Calculated properties

M08-SO gives Cu3AgZn2Si2Se8 (space group C2, No. 5) a calculated VBM–CBM gap of 3.63 eV.
HSE predicts that Li3AsSe4 (space group P-43m) has a calculated VBM–CBM gap of 1.10 eV.
HISS gives Ti4CuNi (space group P4/mmm, No. 123) (at 2 gigapascals) a calculated VBM–CBM gap of 0.00 eV.
r²SCAN+SOC gives Nb5Au (space group C2/m) a calculated VBM–CBM gap of 0.00 eV.
HSE predicts that La2Zr2O7 (lanthanum zirconate) (space group C2/m, No. 12) (+3% (001) biaxial strain) has a calculated VBM–CBM gap of 5.55 eV.
GLLB-SC predicts that LiAlO2 (lithium aluminate) (space group P63/mmc, No. 194) (at 12 gigapascals) has a calculated VBM–CBM gap of 8.01 eV.
DFT-LDA predicts that Ba2Ag4CuGe3 (space group P-4m2, No. 115) has a calculated VBM–CBM gap of 0.00 eV.
HSE predicts that Ag2HgSiS3Te (space group Cm, No. 8) (-1% (010) biaxial strain) has a calculated VBM–CBM gap of 1.17 eV.
HSEsol predicts that Pt7Ir (space group Fm-3m, No. 225) has a calculated VBM–CBM gap of 0.00 eV.
OFR2 predicts that Nb5Mo3 (space group P4/mmm, No. 123) has a calculated VBM–CBM gap of 0.00 eV.
GW (G₀W₀@HSE06) predicts that CdZn3SnO6 (space group R3m, No. 160) has a calculated VBM–CBM gap of 1.62 eV.
HSE predicts that Ag2P2Se7 (space group C2/m) has a calculated VBM–CBM gap of 0.00 eV.
rMGGAC gives A-type yttrium oxide (space group P-3m1, No. 164) (-3% uniaxial strain parallel to [11-20]) a calculated VBM–CBM gap of 4.92 eV. Experimentally, unstrained Y2O3 (cubic, Ia-3) has a band gap of 5.6 eV.
GGA-PBEsol gives Zr2CoNiSb2 (space group P-4m2) a calculated VBM–CBM gap of 0.00 eV.
HSE gives Ca2MgNi4Al3 (space group P-4m2, No. 115) (+1.6% uniaxial strain parallel to [001]) a calculated VBM–CBM gap of 0.00 eV.
r²SCAN predicts that V2Cu3Ni3 (space group Pmmm) (+3.6% uniaxial strain along [010]) has a calculated VBM–CBM gap of 0.00 eV.
HSEsol predicts that K2BaSiSe4 (space group I-42m, No. 121) has a calculated VBM–CBM gap of 3.04 eV.
WC predicts that In2Al4N5P (space group P3m1, No. 156) has a calculated VBM–CBM gap of 0.00 eV.
vdW-DF2 predicts that CrPt7 (space group Fm-3m, No. 225) has a calculated VBM–CBM gap of 0.00 eV.
DD-RSH-CAM gives α-PbO2-type titanium dioxide a calculated VBM–CBM gap of 4.84 eV. In experiments on TiO2 (Pbcn), the band gap is 3.18 eV (powder, nanostructure, valence-loss EELS and UV-VIS diffuse reflectance).
r²SCAN+SOC predicts that LuZrInAl (space group P4mm, No. 99) has a calculated VBM–CBM gap of 0.00 eV.
HSE06+D3(BJ) predicts that Nb2CSe2 (space group R-3m) (started as R-3m) has a calculated VBM–CBM gap of 0.00 eV.
r²SCAN0 predicts that BaTiIrGa (space group F-43m, No. 216) has a calculated VBM–CBM gap of 1.15 eV.
r²SCAN gives Hg2MnPN4 (space group Fmm2, No. 42) a calculated VBM–CBM gap of 0.00 eV.
r²SCAN gives Cu3AgZn2Si2Te8 (space group C2, No. 5) (-0.5% (010) biaxial strain) a calculated VBM–CBM gap of 0.50 eV.
HSE gives ReW3O12 (space group Im-3m) a calculated VBM–CBM gap of 0.00 eV.
DFT-LDA gives NpH3 (space group P-3m1) a calculated VBM–CBM gap of 0.00 eV.
GGA-PBEsol predicts that CdTiTeO6 (space group P-31c, No. 163) has a calculated VBM–CBM gap of 2.10 eV.
r²SCAN gives ScBi3Al2O9 (space group C2/m, No. 12) a calculated VBM–CBM gap of 1.98 eV.
PBEsol+DMFT predicts that AsNi2GaO6 (space group R3, No. 146) (using the SbNi2GaO6 cell parameters) has a calculated VBM–CBM gap of 2.00 eV.
GGA-PBEsol predicts that SrSn2Se3 (space group Immm, No. 71) (+2.4% uniaxial strain parallel to [010]) has a calculated VBM–CBM gap of 0.46 eV.
HSE predicts that SrNiPt3S5O3 (space group Cm, No. 8) has a calculated VBM–CBM gap of 1.28 eV.